Within DFT (LDA), CsCl-type CoGa (under 3 GPa pressure) (remark: without LO-TO splitting) is found to have a highest-frequency Γ mode without LO–TO splitting of 257 1/cm.
Within DFT-r2SCAN, ZrGe in Cmcm (remark: without LO-TO splitting) is found to have a highest-frequency Γ mode without LO–TO splitting of 250 1/cm.
Within PET-OMat-S (machine-learned potential), NaCl-type gallium(II) telluride (uniaxial [111] strain of -3%, laterally clamped) (remark: without LO-TO splitting) is found to have a highest-frequency Γ mode without LO–TO splitting of 87 1/cm. Experimentally, unstrained GaTe (C2/m) has a highest zone-centre phonon of 284 cm⁻¹ (Raman scattering).
Within MACE-MPA-0 (machine-learned potential), Hf4CB3 in #123 (remark: without LO-TO splitting) is found to have a highest-frequency Γ mode without LO–TO splitting of 499 1/cm.
Within DFT-r2SCAN, BeCuGaS3 in #8 (remark: without LO-TO splitting) is found to have a highest-frequency Γ mode without LO–TO splitting of 576 1/cm.
Gd3AlC in Pm-3m was studied in SevenNet-l3i5 (machine-learned potential) (remark: without LO-TO splitting), where its highest-frequency Γ mode without LO–TO splitting equals 263 1/cm.
Zr3NiO in #63 (+2% biaxial strain parallel to (001)) was studied in MACE-MPA-0 (machine-learned potential) (remark: without LO-TO splitting), where its highest-frequency Γ mode without LO–TO splitting equals 334 1/cm.
Al2CO (aluminium monoxycarbide) in #115 was studied in MACE-MPA-0 (machine-learned potential) (remark: without LO-TO splitting), where its highest-frequency Γ mode without LO–TO splitting equals 774 1/cm.